DFT results

| compound | space group | system | functional | remark | volume [Å3/atom] | observed |
|---|---|---|---|---|---|---|
| Ta2NbCo9 | P-3m1 | +3% uniaxial strain along [11-20] | PBEsol | - | 11.7 | - |
| LaGa5Al2O12 | R3 | - | PBEsol | - | 10.1 | - |
| MgO | Pm-3n | -2% biaxial strain in the (001) plane | PET-OMAD-S (machine-learned potential) | - | 14.2 | unstrained MgO (Fm-3m): volume 9.28 Å³/atom (77 K, diffraction) |
| Sc4InAlN6 | C2/m | +2% uniaxial strain along [001] | r2SCAN | - | 11.2 | - |
| fcc Sn | - | - | AM05 | - | 26.4 | Sn (I41/amd): volume 27.05 Å³/atom (diffraction) |
| ordered MoS1.5Se0.5 | P3m1 | - | GFN1-xTB (tight binding) | doubtful: it relaxed to a cell whose proportions differ from the given one's by over 8% | 18.5 | - |
| Sc2InGaO6 | R3 | +3% uniaxial strain along [1-100] | r2SCAN+D3(BJ) | - | 11.4 | - |
| BaAg2Ga | R-3m | - | PBEsol | - | 25.7 | - |
| Ba2HgAl2O6 | R-3m | - | PBE+D3 | - | 17.2 | - |
| ordered W0.5Mo0.5Te2 | P-6m2 | - | LDA | - | 23.8 | - |
| PtCuAl4 | P4/mmm | at 2.5 GPa | TPSS | - | 16.5 | - |
| AuBO2 | P3m1 | - | PBE | - | 10.2 | - |
| MnTe | P63/mmc | +3.6% biaxial strain in the (0001) plane | LDA | - | 22.3 | unstrained MnTe (Fm-3m): volume 26.73 Å³/atom (diffraction) |
| Zr2WSiO8 | R3m | - | PBEsol | - | 26.0 | - |
| zinc-blende AlP | F-43m | -1.6% uniaxial strain along [110] | GFN1-xTB (tight binding) | - | 21.3 | - |
| RbVCrO6 | Imma | at 2 GPa | LDA | - | 12.4 | - |
| Sc2Y2AlN5 | I4mm | - | PBE | - | 12.5 | - |
| Cu4Zn4AsP3 | P-43m | - | PBE | - | 15.8 | - |
| Li2GaAlO4 | C2/m | +2% biaxial strain in the (001) plane | PBE+D3 | - | 8.8 | - |
| hexagonal BaBr2 | - | - | r2SCAN+D3(BJ) | - | 33.9 | BaBr2 (Pnma): volume 33.90 Å³/atom (diffraction) |
| Te | Pm-3m | - | PET-OMat-S (machine-learned potential) | - | 32.9 | Te (P3221): volume 33.77 Å³/atom (diffraction) |
| MnAl2O4 spinel | Fd-3m | -2.4% biaxial strain in the (001) plane | r2SCAN | - | 9.6 | - |
| PbCdS2 | Pmn21 | - | PBE | - | 27.2 | - |
| half-Heusler TaFeSb | - | - | r2SCAN | - | 17.3 | - |